With DFT (LDA), we obtain for MgScPtAu (F-43m) a volume of 16.7 Å³/atom.
With PET-MAD-S 1.6 (machine-learned potential), we obtain for MoW2N3 (R32, rhombohedral) (remark: without LO-TO splitting) a highest zone-center phonon of 510 cm-1.
With rVV10, we obtain for SnZnSe2 (P63mc, hexagonal) a formation energy of -0.48 eV/atom.
With hybrid DFT (HSE06), we obtain for Y2CuZnP2O2 (P-4m2, tetragonal) a lowest optical phonon at the zone centre (negative if imaginary) of 56.94 cm⁻¹.
Calculations on VP4 (C2/c) (-2.4% biaxial strain in the (100) plane) with DFT (LDA) yield a density of states within about 0.2 eV of the Fermi level of 0.447 states/eV per atom, an energy relative to the unstrained cell of 14.36 meV/atom and a mean in-plane stress, positive in tension of -6.598 GPa.
Calculations on InAl2GaAsBi3 (Pm) with PET-MAD-S 1.6 (machine-learned potential) (remark: without LO-TO splitting) yield a highest zone-center phonon of 311 cm-1.
With DFT (PBEsol), we obtain for Cs3La2ScS6 (Cm, monoclinic) (remark: doubtful) an electron effective mass of 0.69 m_e.
Calculations on Cs2SrCdCl6 (Fm-3m, cubic) with hybrid DFT (HSE06) yield a calculated band gap of 5.63 eV.
With DFT (LDA), we obtain for 4H-ZnS (+3.6% biaxial strain in the (0001) plane, other dimensions held) a calculated band gap of 1.63 eV. Experiment gives unstrained ZnS (4H, P63mc) a band gap of 3.85 eV.
Calculations on ScAgSn (P-6m2, hexagonal) with hybrid DFT (HSE06) yield a calculated band gap of 0.00 eV.
Calculations on Sc2NO (R-3m) with DFT (PBEsol) yield an elastic constant C13 of 110.1 GPa, an elastic constant C33 of 365.1 GPa, an elastic constant C44 of 147.6 GPa, a Drude plasma energy (mean over directions) of 5.889 eV, a Drude plasma energy (in the basal plane) of 6.146 eV and a Drude plasma energy (along c) of 5.337 eV.
Calculations on InGaAlN3 (P3m1) with DFT (PBEsol) yield an electron effective mass of 0.13 m_e.
Calculations on Ba2N (P4/nmm, tetragonal) with DFT (PBEsol) yield a volume of 42.6 Å³/atom. In the lab, Ba2N (R-3m) shows a volume of 35.03 Å³/atom (293 K, diffraction).
With hybrid DFT (HSE06), we obtain for zircon-type HfSiO4 (-3% uniaxial strain along [110], other dimensions held) a calculated band gap of 7.33 eV. In experiments on unstrained HfSiO4 (amorphous), the band gap is 6.0 eV.
With evGW0@r²SCAN, we obtain for MgSnO3 (C2/m, monoclinic) a calculated band gap of 4.60 eV. When MgSnO3 (phase not stated) is measured, the optical gap is 3.38 eV (film, direct allowed, spray-deposited from 1:1 Mg:Sn solution, annealed at 500 C, Tauc plot).
With DFT (r2SCAN), we obtain for Hf3Sn (Pm-3n) (remark: without LO-TO splitting) a highest zone-center phonon of 211 cm-1.
Calculations on SrZn3 (R-3m, rhombohedral) with vdW-DF-cx yield a volume of 21.5 Å³/atom.
With DFT (PBEsol), we obtain for Ba3In2O6 (I4/mmm, tetragonal) (+1% uniaxial strain along [110]) (remark: without LO-TO splitting) a highest zone-center phonon of 564 cm-1.
With PET-OMat-S (machine-learned potential), we obtain for HfTiZn4Al2 (P-6m2, hexagonal) a bulk modulus of 93 GPa.
With revPBE0+SOC, we obtain for HgSc4As4Se (R3m, rhombohedral) a calculated band gap of 2.74 eV.
With DFT (PBEsol), we obtain for Al2S2Se (I41md, tetragonal) an elastic Debye temperature of 306.0 K.
Calculations on LaTeF (P-6m2) with DFT (r2SCAN) (remark: without LO-TO splitting) yield a highest zone-center phonon of 252 cm-1.
With DFT (r2SCAN), we obtain for Mg3ZnO4 (I4/mmm, tetragonal) a volume of 9.4 Å³/atom.
Calculations on Ca2IrRhN2 (Pmmm, orthorhombic) with hybrid DFT (HSE06) yield a formation energy of -0.62 eV/atom.
Calculations on NbNiCuAl (P63mc, hexagonal) (on the lattice of ZrNiCuAl) with DFT (r2SCAN) yield a density of states within about 0.2 eV of the Fermi level of 0.571 states/eV per atom.
Calculations on CTe2 (Pa-3, cubic) (at 1.5 GPa) with HSE06+D3(BJ) yield a calculated smallest direct gap of 1.330 eV.
With DFT (r2SCAN), we obtain for Al2Sc3N5 (C2/m) a lowest optical phonon at the zone centre (negative if imaginary) of 141.9 cm⁻¹.
Calculations on KRbCl2F2 (Cmcm, orthorhombic) with SevenNet-l3i5 (machine-learned potential) yield a shear modulus (Hill average) of 5.95 GPa, a Young's modulus (Hill average) of 15.87 GPa, a highest zone-centre vibration of the computed cell of 407.8 cm⁻¹, an energy of mixing from RbClF and KClF in the I4/mmm structure of 3.431 meV/atom, a Poisson's ratio (Hill average) of 0.333 and a longitudinal speed of sound in a polycrystal of 3.034 km/s.
Calculations on V5Mo (P-3m1) with OFR2 yield a volume of 13.5 Å³/atom.
Calculations on Mg2ScAg (F-43m, cubic) with DFT (PBEsol) yield a bulk modulus of 62 GPa.
Calculations on HfSi2GeO8 (Cmm2) (at 3 GPa) with r²SCAN-L yield a volume of 9.3 Å³/atom.
Calculations on L12 Al3Y (Pm-3m, cubic) with DFT (PBEsol) yield a lowest optical phonon at the zone centre (negative if imaginary) of 181.4 cm⁻¹, an electron-phonon coupling constant λ of 0.244 and an electrons' mean free path at 300 K of 18.26 nm.